| crystal | space group | system | lab value | method | remark | result |
|---|---|---|---|---|---|---|
| Ta2Li2SeTe3 | P3m1 | - | - | TASK | doubtful | harmonic average of the effective mass of holes over crystal directions 0.413 mₑ |
| Sr2Ta2O7 | Cmc21 | +2% biaxial strain in the (001) plane | - | SevenNet-l3i5 (machine-learned potential) | doubtful | E_strain 9.507 meV per atom; average in-plane stress (σ_xx + σ_yy)/2 (tensile > 0) 5.174 GPa |
| Ga3In5S8 | Pm | - | - | HSE06 hybrid DFT | - | calculated smallest valence-to-conduction band gap at the same k-point 2.309 eV; harmonic average of the effective mass of holes over crystal directions 0.594 mₑ |
| PbH3F | Pnma | - | - | rVV10 | without LO-TO splitting | highest-frequency Γ mode without LO–TO splitting 1835 cm-1 |
| NOBrF4 | I4cm | 1 GPa | - | PBEsol+D3(BJ) | - | calculated smallest valence-to-conduction band gap at the same k-point 1.463 eV |
| PtTbSb | F-43m | - | - | r2SCAN meta-GGA | - | ΔE_f -1.38 eV atom⁻¹ |
| GaAg5Mn2 | Pbam | - | - | r2SCAN meta-GGA | not the ground state | density 8.872 g/cc; mean nearest-neighbour distance 2.791 Å; unit-cell parameter a 5.699 Å; b 11.35 Å; cell length c 4.159 Å; mean distance between the silver site and the 12 closest atoms 2.884 Å |
| AlMnGe | I4mm | - | AlMnGe (P4/nmm): band gap 0 eV (metallic, no gap) | HSE06 hybrid DFT | - | calculated energy band gap 1.85 eV |
| NaCaHfNbO6 | F-43m | - | - | DFT (PBEsol) | - | ΔE_f -2.92 eV atom⁻¹ |
| NiCoSi | P63/mmc | - | - | DFT (PBEsol) | - | unit-cell parameter a 3.863 Å; cell length c 4.862 Å; density 7.700 g/cc; mean nearest-neighbour distance 2.297 Å |
| CuSr2O2I | R-3m | - | - | evGW@r2SCAN | - | calculated energy band gap 4.92 eV |
| In2Ga2N3As | P3m1 | +0.8% uniaxial strain along [0001] | - | r2SCAN meta-GGA | - | calculated energy band gap 0.00 eV |
| NiPtRu4 | Cm | Cm-ordered, unlike-pair fraction 50% | - | DFT (PBEsol) | - | transverse elastic wave velocity in the polycrystal 3.157 km/s; θ_D from elastic constants 444.9 K |
| CaS2O7 | P-1 | - | - | HSE06 hybrid DFT | - | calculated smallest valence-to-conduction band gap at the same k-point 7.652 eV |
| D019 GaFe3 | - | FM configuration | - | PBEsol+SOC | - | net magnetization 1.59 μ_B/atom |
| CuVTe2 | P21/m | ++−− spin pattern | - | HSE06 hybrid DFT | - | largest atomic spin magnetic moment 2.116 μB |
| BiBaK | F-43m | - | - | HSE06 hybrid DFT | - | calculated energy band gap 1.23 eV |
| NiIrFeNb | Pmmm | (001)-plane biaxial strain: -1.5% | - | PET-OMat-S (machine-learned potential) | - | cell volume per atom 13.3 Å^3/atom |
| GeBi2Se2Te2 | R-3m | - | - | DFT (PBEsol) | - | calculated energy band gap 0.00 eV |
| Co8Ru4W2MoNb | I4mm | 5 GPa | - | r2SCAN meta-GGA | - | (V − V_0)/V_0 -1.635 % |
| NdBiSbO4Cl | I4/mmm | - | - | v2-sregTM | - | largest atomic spin magnetic moment 2.751 μB |
| Sn2Ru5Si | I4/mmm | - | - | r2SCAN meta-GGA | doubtful: it relaxed to a cell whose proportions differ from the given one's by over 8% | ΔE_f 0.01 eV atom⁻¹ |
| CuAlS2 | R-3m | - | CuAlS2 (I-42d): electron mass 0.12 m_e (single crystal, exciton reflectivity analysis) | r2SCAN meta-GGA | - | CBM effective mass 0.39 mₑ |
| V2MgO6 | P-31m | - | - | r2SCAN+rVV10 | - | calculated energy band gap 1.79 eV |
| MgCdS2 | P-4m2 | - | - | DFT-LDA | - | bulk modulus B 62 GPa |
| CoLaGe | P4/nmm | (001)-plane biaxial strain: -0.75% | - | r2SCAN meta-GGA | doubtful: it relaxed to a cell whose proportions differ from the given one's by over 8% | net magnetization 0.44 μ_B/atom |
| Mn3AsCl2Br | Pm | keeping the Cd3AsCl2Br lattice | - | r2SCAN meta-GGA | - | largest atomic spin magnetic moment 4.533 μB |
| DyCsS2 | R-3m | - | - | DFT (PBEsol) | - | net magnetization 1.25 μ_B/atom |
| Ga3Pt5 | Pbam | - | Ga3Pt5 (Cmmm): volume 14.74 Å³/atom (diffraction) | BEEF-vdW | - | cell volume per atom 15.5 Å^3/atom |
| Ta2CuSb3 | P-4m2 | - | - | optB88-vdW | - | bulk modulus B 125 GPa |
| PAt3 | R-3 | - | - | vdW-DF2 | doubtful: it relaxed to a cell whose proportions differ from the given one's by over 8%; without LO-TO splitting | highest-frequency Γ mode without LO–TO splitting 235 cm-1 |
| SnZr2SSe5 | Cm | (001)-plane biaxial strain: -0.8% | - | PET-MAD-S 1.6+D3(BJ) (machine-learned potential) | - | E_strain 0.874 meV per atom; average in-plane stress (σ_xx + σ_yy)/2 (tensile > 0) -0.745 GPa |